First-principles data

* HfNiCuAl in Imm2: LDA calculated band gap 0.00 eV
* tetragonal Nb3Mo2Rh in P4/mmm: PET-OMAD-S (machine-learned potential) VRH shear modulus G 61.92 GPa, Young's modulus (Voigt–Reuss–Hill average) 169.0 GPa, stiffness matrix element C11 316.3 GPa, stiffness matrix element C12 176.8 GPa, stiffness matrix element C13 133.8 GPa, stiffness matrix element C33 352.8 GPa
* Hf2Zr2CN3 in Pmmm: r²SCAN DOS near EF (about ±0.2 eV) 0.292 states/eV per atom
* cubic ordered HgSe0.75S0.25 in P-43m: r²SCAN maximum phonon frequency at Γ (simulation cell) 230.6 cm⁻¹, excess enthalpy over a mechanical mixture of F-43m HgSe and F-43m HgS 3.513 meV per atom
* LaNi2In2B in P4/mmm: vdW-DF-cx calculated band gap 0.00 eV
* SrMnAs in P4/nmm: rVV10 (remark: not the ground state) stiffness matrix element C13 26.05 GPa, stiffness matrix element C33 36.02 GPa, stiffness matrix element C44 19.35 GPa, largest on-site spin moment 2.023 Bohr magnetons, ν (Hill average) 0.242, vL (polycrystal) 3.781 km s⁻¹
* orthorhombic TiRu2IrAl2 in Cmmm: BEEF-vdW E_form -0.86 eV/atom
* orthorhombic Ge3Al5 in Cmmm: HSE06 (remark: doubtful: it relaxed to a cell whose proportions differ from the given one's by over 8%) calculated band gap 0.00 eV
* D022 niobium trialuminide, -0.5% axial strain in the [100] direction: PBEsol calculated band gap 0.00 eV; vs measured: unstrained NbAl3 (phase not stated): band gap 0 eV (metallic, no gap)
* MnFeCoSn in Pmmm, on the lattice of MnCoRuSn: OFR2 net magnetization 1.54 μ_B/atom; vs measured: unstrained MnFeCoSn (F-43m): saturation moment per atom 1.025 μB (5 K, SQUID-VSM magnetometry)
* hexagonal Ta2TiB6 in P6/mmm: SevenNet-0 (machine-learned potential) VRH shear modulus G 97.69 GPa, Young's modulus (Voigt–Reuss–Hill average) 265.1 GPa, stiffness matrix element C11 481.1 GPa, stiffness matrix element C12 285.9 GPa, stiffness matrix element C13 204.7 GPa, stiffness matrix element C33 441.5 GPa
* tetragonal In4AsPSb2 in I-4, -1% axial strain in the [001] direction: LDA strain energy 0.433 meV per atom, axial stress under uniaxial loading (tensile positive) -0.443 GPa
* tetragonal K2TeCl4 in I4/mmm: HSE06 (remark: doubtful: it includes the strain energy of another functional's geometry) E_form -1.40 eV/atom
* Ba4PI4Br in C2/m, +1.6% biaxial strain in the (100) plane: r²SCAN low-frequency dielectric constant 9.0
* ScAuGe in F-43m: M06 calculated Eg^dir 2.144 eV
* tetragonal MgFeGa in I4mm: LDA (remark: not the ground state) cell volume per atom 13.8 Å³/atom